Cs4KH5 (R-3m) | r²SCAN+SOC | volume: 30.3 Å³ per atom
monoclinic K₃NaO₁₀S₄ (Pm) | AM05 | volume: 17.5 Å³ per atom
trigonal Hf₆N₂O (P3̄1m), at p = 5 GPa | r2SCAN | volume: 14.9 Å³ per atom
Au2ZnSnS4 (I-42m) | HSE06 | volume: 22.7 Å³ per atom
Ga2S3 (Imm2), +0.5% biaxial strain in the (001) plane | r2SCAN | volume: 22.0 Å³ per atom; vs measured: unstrained Ga2S3 (Cc): volume 21.34 Å³/atom (294 K, diffraction)
trigonal Ir₂MgSn₂ (P3̄m1) | HISS | volume: 18.4 Å³ per atom
Li2O (Fm-3m) | HSE06 | volume: 7.9 Å³ per atom; vs measured: volume 8.19 Å³/atom (diffraction)
trigonal CdPbS₃Sn (P3m1), +0.75% equibiaxial strain in (0001) | r2SCAN | volume: 23.9 Å³ per atom